In₄Se₃S (P3m1) (biaxial ε∥ = -2%, (0001) plane) was studied in DFT-LDA, where its calculated Eg^dir equals 0.643 eV.
GeSi₃O₈ (P3) was studied in PBE0@PBE, where its calculated Eg^dir equals 7.464 eV.
Within PBE0@PBE, MoWS₂Se₂ (P3m1) (pressure: 1 GPa) is found to have a calculated Eg^dir of 2.543 eV. In experiments on MoWS2Se2 (alloy, P63/mmc), the optical gap is 1.74 eV (nanostructure, UV-Vis absorbance).
Within rev-vdW-DF2, Mo₄SeTe₇ (Pm) (+3% (001) biaxial strain, out-of-plane dimension fixed) is found to have a calculated Eg^dir of 0.736 eV.
Within HSE06 hybrid DFT, Ge₃N₄ (I-43d) is found to have a calculated Eg^dir of 3.000 eV.
Within PBE+U, ZnCdS₂ (P3m1) is found to have a calculated Eg^dir of 1.489 eV.
ilmenite-type SnMgO₃ was studied in TPSS, where its calculated Eg^dir equals 2.869 eV.
hexagonal GeSb₄Te₇ (P-3m1) was studied in PBE0 (remark: doubtful: the step to a band edge, which was taken from another method's bands, may not hold here), where its calculated Eg^dir equals 0.824 eV.
Within GGA-PBE, AlGaInN₃ (Cc) (+0.8% uniaxial deformation along [010]) is found to have a calculated Eg^dir of 1.550 eV.
AgLiS₂ (Pnnm) (+1.5% uniaxial deformation along [001]) was studied in PBE0, where its calculated Eg^dir equals 2.203 eV.
Within r2SCAN+D3(BJ), Al₄SeS₃ (P3m1) (in the Ga₄SeS₃ lattice) is found to have a calculated Eg^dir of 2.665 eV.
Within HSE06 hybrid DFT, ZrSiC₂ (P3m1) is found to have a calculated Eg^dir of 0.870 eV.
PbZr3O4H6 (Fm-3m) (at 12 GPa) was studied in GGA-PBEsol, where its calculated Eg^dir equals 1.542 eV.
pyrochlore Ta₂Ca₂O₇ was studied in GGA-PBEsol, where its calculated Eg^dir equals 2.355 eV.
Within GW (G0W0@PBE), Li₃N (P6/mmm) (biaxial ε∥ = -1.5%, (10-10) plane) is found to have a calculated Eg^dir of 2.122 eV.
Within B3LYP, LuScSi2O7 (C2) is found to have a calculated Eg^dir of 7.073 eV.